BiGaIn6 (P4/mmm) / r2SCAN / calculated band-gap energy: 0.0 eV
Mn2Ti7 (C2/m), biaxially strained by -0.8% in the (001) plane / OFR2 / calculated band-gap energy: 0.0 eV
NaKCsP (P-3m1) / r2SCAN0 / calculated band-gap energy: 1.9 eV
Fe2Te3 (R-3) / r2SCAN / calculated band-gap energy: 0.0 eV
PtCo6Ir (P-6m2) / PBEsol+DMFT / calculated band-gap energy: 0.0 eV
SnGaF5 (Immm) / PBEsol / calculated band-gap energy: 2.8 eV
BaCa5ZrO8 (Immm) / HSE06 / calculated band-gap energy: 5.1 eV
SnPbO3 (C2/m), biaxially strained by +1.5% in the (001) plane / HSE06 (remark: doubtful: the k-points may have missed a band edge, or a crossing of bands) / calculated band-gap energy: 3.1 eV; vs experiment: unstrained SnPbO3 (Fd-3m): band gap = 2.8 eV (powder, UV-vis diffuse reflectance)
NbCuO3 (P21/c) / mBEEF / calculated band-gap energy: 0.8 eV; vs experiment: NbCuO3 (C2/m): band gap = 1.89 eV (powder, diffuse reflectance)
PbZn8 (I4/mmm) / SOGGA / calculated band-gap energy: 0.0 eV
CuBaSi (P63/mmc) / HSE12 / calculated band-gap energy: 0.0 eV
Bi2SbS4 (Imma), +1% [100] uniaxial strain / HSE06 / calculated band-gap energy: 0.0 eV
V3PO7 (R3m), 120° spin configuration / HSE06 / calculated band-gap energy: 3.2 eV
C36H30N4 (P-1), under 2 GPa pressure / B1WC / calculated band-gap energy: 1.4 eV
Li2HPS4 (P1), -2% [100] uniaxial strain / HSE06 / calculated band-gap energy: 3.7 eV
C2H12F6N6Ti (C2/m), +2.4% biaxial strain parallel to (001), zero out-of-plane strain / HSE06+D3 / calculated band-gap energy: 4.8 eV
ZnP2 (R3m), biaxially strained by -0.5% in the (11-20) plane / HSE06 / calculated band-gap energy: 0.0 eV; vs experiment: unstrained ZnP2 (P41212): band gap = 2.18 eV (single crystal, 293 K)
SrLaCu2Ge12 (I4/mmm), +0.5% biaxial strain in the (100) plane / PBEsol / calculated band-gap energy: 0.0 eV
Ru4NbTa (P-3m1), at the lattice parameters of TaNbCo4 / HSE06 / calculated band-gap energy: 0.0 eV
InAl2As3 (Cmc21), +1.5% [001] uniaxial strain / sX-LDA / calculated band-gap energy: 1.5 eV
Mg3Hg2SSe4 (R3m), under uniaxial strain of +2.4% in the [0001] direction, other dimensions fixed / r2SCAN+D3(BJ) / calculated band-gap energy: 0.5 eV
Zn3Be2S5 (R3m), +1.2% [0001] uniaxial strain / AK13 / calculated band-gap energy: 4.1 eV
Cd3S2Te (Cm), +4.5% biaxial strain parallel to (001), zero out-of-plane strain / PBEsol / calculated band-gap energy: 0.4 eV
Na3PO4 (Pnma) / HSE06+D3(BJ) / calculated band-gap energy: 5.7 eV